InHf in Pnma by PET-OMAD-S (machine-learned potential) => V/N 21.9 Å³ per atom
Hg4Se2TeS in P3m1, 1:1 superlattice by GGA-PBE => V/N 31.3 Å³ per atom
Al3PSbAs in Pmm2, 2:2 superlattice by GGA-PBEsol => V/N 23.9 Å³ per atom
In3NPAs in P3m1 by PET-OMat-S (machine-learned potential) => V/N 23.8 Å³ per atom
Ge4S2TeSe in Pm, 1:1 superlattice by GGA-PBEsol => V/N 21.7 Å³ per atom
NiCoRu in P3m1 by MACE-MPA-0 (machine-learned potential) => V/N 12.2 Å³ per atom
In2Al4As4BiP in P3m1, 2 + 2 superlattice by PET-OMat-S (machine-learned potential) => V/N 26.2 Å³ per atom
BiAl2Ti4Sb in Pmm2, 2:2 superlattice by PET-OMat-S (machine-learned potential) => V/N 18.5 Å³ per atom
WMoCo6 in P-6m2 by SevenNet-0 (machine-learned potential) => V/N 11.6 Å³ per atom
C15 ZrV2 in Fd-3m by GGA-PBEsol => V/N 15.9 Å³ per atom; vs experimental value: volume 17.15 Å³/atom (diffraction)
TiZrSi2N4O2 in P1, 1:1 superlattice by GGA-PBE => V/N 14.8 Å³ per atom
CuAu-ordered Al0.5Ga0.5N, 1:1 superlattice by GGA-PBEsol => V/N 10.9 Å³ per atom